formula  symmetry  case  theory  remark  V/N [A^3/atom]  observed
ordered Ge₀.₇₅Si₀.₂₅  P-4m2  +1% uniaxial strain along [001]  PET-OMat-S (machine-learned potential)  -  23.0  -
Nb₂Se₅  I4/mmm  -  AM05  -  39.3  -
Hf2Zr2NbO10  R-3m  -  MACE-MPA-0 (machine-learned potential)  -  11.1  -
TiScLa₂O₆  P4/mmm  at 3 GPa  DFT (PBE)  -  12.7  -
rutile (titanium(IV) oxide)  -  +1.5% biaxial strain in the (001) plane  GFN1-xTB (tight binding)  -  9.5  unstrained TiO2 (P42/mnm): volume 10.38 Å³/atom (diffraction)
Pd3Sn  P-6m2  +2.4% biaxial strain in the (0001) plane  SevenNet-0 (machine-learned potential)  -  17.9  unstrained Pd3Sn (Pm-3m): volume 15.61 Å³/atom (diffraction)
Ti₃C₂Si MAX phase  -  +0.75% biaxial strain in the (11-20) plane  DFT (PBE)  -  12.2  unstrained Ti3C2Si (P63/mmc): volume 11.96 Å³/atom (diffraction)
SnInAg₅Sb  Pmm2  +3% biaxial strain in the (001) plane  DFT (PBEsol)  -  19.8  -
CuNiRh  I4mm  -  PET-OMat-S (machine-learned potential)  -  12.4  -
anhydrous magnesium chloride  Pmma  -  r2SCAN+D4  -  22.7  MgCl2 (P-3m1): volume 22.68 Å³/atom (diffraction)
Al₂Nb₃Hf₃C₄  P3m1  -  SevenNet-0 (machine-learned potential)  -  14.6  -
Al₂WTi  Pmmm  -  DFT (PBEsol)  -  15.3  -
Cd₃SiO  Pm-3m  -  DFT (PBE)  -  19.6  -
ordered Cd₀.₈Zn₀.₂Te  Imm2  -1.5% biaxial strain in the (001) plane  DFT (PBE)  -  34.4  -
BTaC₂  R3m  -  DFT (PBE)  -  10.5  -
PtNiSi2  Pmn21  +2.25% uniaxial strain along [010]  DFT (PBE)  -  14.0  -
Ga₂ScYN₄  P2/m  -  DFT-LDA  -  10.8  -
VTa₃O₁₀  Pm  +3.6% biaxial strain in the (001) plane  DFT-LDA  -  13.6  -
AlGaAsSb  Pmm2  -  MACE-MPA-0 (machine-learned potential)  -  26.5  -
Cu  Fm-3m  -  PBE+D3(BJ)  -  11.4  volume 11.60 Å³/atom (diffraction)
NbW3S8  P-6m2  +1.2% biaxial strain in the (0001) plane  GFN1-xTB (tight binding)  -  17.3  -
bismuth(III) iodide  P-31m  -  PBE+D3(BJ)  -  42.3  BiI3 (R-3): volume 42.23 Å³/atom (diffraction)
In2AlAsSb2  Imm2  +1.2% biaxial strain in the (100) plane  PBE+D4  -  31.2  -
B₃SbN₂As₂  P3m1  -  PET-OMAD-S (machine-learned potential)  -  12.8  -
Ag5CuSn2  Pm  -2% uniaxial strain along [010]  DFT (PBEsol)  -  17.4  -
ZnCa₃F₈  Cmmm  -  SevenNet-l3i5 (machine-learned potential)  -  15.3  -
Hg₃Zr  Pm-3m  -  r2SCAN+rVV10  -  21.3  volume 20.79 Å³/atom (diffraction)
B2 MgLa  Pm-3m  +1% biaxial strain in the (110) plane  DFT (r2SCAN)  -  32.0  unstrained MgLa (Pm-3m): volume 31.05 Å³/atom (diffraction)
TiPdHf  Pnma  at 10 GPa  DFT (PBE)  -  17.4  -
InAg  P-6m2  -  DFT-LDA  -  19.1  -
Mg2GeO4  P-3m1  -  DFT (PBE)  -  11.4  Mg2GeO4 (Fd-3m): volume 10.01 Å³/atom (diffraction)
dimanganese silicate  Fd-3m  -  DFT (PBEsol)  not the ground state  10.4  Mn2SiO4 (Pnma): volume 11.62 Å³/atom (diffraction)